First-principles data

## BaLuAuTe3 [Cmcm]
optPBE-vdW results
hole effective mass (harmonic mean over directions): 0.287 m_e

## UNI [P4/nmm]
r²SCAN+D3(BJ) results
atomic volume: 24 Å^3/atom
measured: volume 24.43 Å³/atom (diffraction)

## ScPd [Cmcm]
r²SCAN+D3(BJ)-ATM results
heat of formation: -0.9 eV/atom
measured: ScPd (Pm-3m): formation enthalpy -178 kJ/mol (give or take 0.023, by direct synthesis calorimetry)

## CuSnSbSe3 [P2_1/m], neutral Sb vacancy (V_{Sb}), 24-atom supercell, referenced to the pure elements
PET-OMat-S (machine-learned potential) results
ΔE_f: 1.0 eV

## HfZrCN [P3m1], (11-20) facet, 4.8-Å-thick slab
HSE06 results
work function: 3.3 eV

## orthorhombic CuGeO3, substitutional Pb on the Ge site (Pb_{Ge}), substitution level 1/8
optB86b-vdW results
remark: not the ground state; doubtful: it includes the strain energy of another functional's geometry
substitution energy: 2.8 eV

## CdGaNO [Pca2_1], substitutional Pb on the Ga site (Pb_{Ga}), substitution level 1/8
PBEsol results
substitution energy: 3.2 eV

## SnO2 [P6_322]
HSE06+BSE results
electron–hole binding energy of the lowest direct excitonic state: 1.159 eV
index of refraction n at a wavelength of 589 nm accounting for electron-hole attraction: 1.829
measured: SnO2 (rutile, P42/mnm): exciton binding energy 0.033 eV (single crystal, 1.3 K, Rydberg of series n = 2 to 5, exciton absorption series); SnO2 (tetragonal, P42/mnm): refractive index 1.997 (293 K)

## Ga5AlN3As3 [P3m1], substitutional Sn on the Ga site (Sn_{Ga}) (site 5 of 5), substitution level 1/15
LAK results
DOS near E_F (about ±0.4 eV): 0.079 states/eV per atom

## Nb3In [Pm-3n]
r2SCAN results
DOS near E_F (about ±0.4 eV): 1.219 states/eV per atom

## A15 Nb3Al, substitutional As on the Nb site (As_{Nb}), substitution level 1/24
SOGGA results
DOS near E_F (about ±0.4 eV): 1.047 states/eV per atom

## ZrIrPtZn [I-4m2], (100) facet, 10.2-Å-thick slab
BLYP results
work function: 3.3 eV

## AgGaP2S6 [C2], 2D form, 2-layer slab
PET-OMat-S+D3(BJ) (machine-learned potential) results
cleavage energy: 0.3 J/m2

## CoAl3 [P6_3/mmc]
r2SCAN results
DOS near E_F (about ±0.4 eV): 0.200 states/eV per atom

## TiAl3 [I4/mmm]
r²SCAN+D3(BJ)-ATM results
DOS near E_F (about ±0.4 eV): 0.352 states/eV per atom

## ScGe2 [C2/c], substitutional Si on the Ge site (Si_{Ge}) (site 2 of 3), substitution level 1/32
LDA results
DOS near E_F (about ±0.4 eV): 0.419 states/eV per atom

## Ga5Al3PAs7 [P1], substitutional Bi on the As site (Bi_{As}) (site 6 of 7), substitution level 1/14
HSE06 results
calculated largest gap near E_F: 1.576 eV
calculated energy of the lowest unoccupied state relative to the highest occupied state: 1.576 eV

## MgMoN2 [P63/mmc], La substituting for Mo, 1 in 8
r2SCAN results
remark: doubtful
total spin moment per cell: 0.923 μB

## Sr2IrZn [R3m], (11-20) surface, 10.8 Å film
PBEsol results
surface energy: 0.8 J/m2

## Mo2IrNiGe2 [P-4m2], (001) facet, 18.9-Å-thick slab
HSE06 results
total magnetic moment per atom: 0.3 μB per atom

## La4Ni3CO7 [Immm], well-separated dopants
PBEsol+DMFT results
max. long-lived d moment (PM state): 0.606 μB
largest instantaneous d-shell moment m_inst: 1.080 μB

## Ga8TeSe5S2 [Pm], neutral Ga vacancy (V_{Ga}) (site 5 of 8), 32-atom supercell, referenced to the pure elements
optB88-vdW results
remark: doubtful: it includes the strain energy of another functional's geometry
ΔE_f: 2.4 eV

## ScIBr [P21/m], sheet, 3 layers
r2SCAN results
remark: doubtful: the cells may differ in a second way, such as a distortion that only some of them made, so their differences needn't come from the stated change
DOS near E_F (about ±0.2 eV): 0.702 states/eV per atom

## Cs2CrF6, (110)-oriented slab, t ≈ 13 Å, outermost F atoms replaced with H
HSE06 results
calculated E_gap: 0.8 eV

## Rb4KNaAs2 [P-6m2]
PET-OMat-S (machine-learned potential) results
heat of formation: -0.3 eV/atom

## Ga7P2As3Sb2 [P1], substitutional Cd on the Ga site (Cd_{Ga}) (site 7 of 7), substitution level 1/14
HSE06 results
calculated energy of the lowest unoccupied state relative to the highest occupied state: 0.000 eV

## In [P4_132], (001) facet, 4.0-Å-thick slab
r²SCAN+rVV10 results
work function: 4.2 eV
measured: In (tetragonal, In type, I4/mmm): work function 4.08 eV

## YSc2Pd4Zn [R-3m], substitutional Li on the Zn site (Li_{Zn}), substitution level 1/4
PBEsol results
DOS near E_F (about ±0.4 eV): 0.610 states/eV per atom

## GaAl5P2As4 [P3m1], neutral Al-on-P antisite (next to 4 Al), 48-atom cell, from the pure elements
PET-OMat-S (machine-learned potential) results
ΔE_f: 3.7 eV

## SrMgSc2Au4 [R-3m], substitutional W on the Sc site (W_{Sc}), substitution level 1/8
r²SCAN+SOC results
DOS near E_F (about ±0.4 eV): 0.548 states/eV per atom

## Ti8C4O3 [C2/m], neutral native C interstitial (C_{i}), calculated in a cell of 30 atoms
r2SCAN results
DOS near E_F (about ±0.4 eV): 0.356 states/eV per atom

## EuIrAl4Si2 [P4/mmm]
HSE06 results
DOS near E_F (about ±0.4 eV): 0.202 states/eV per atom
spin polarization near the Fermi level: 6.31 %
largest on-site spin moment: 6.931 μB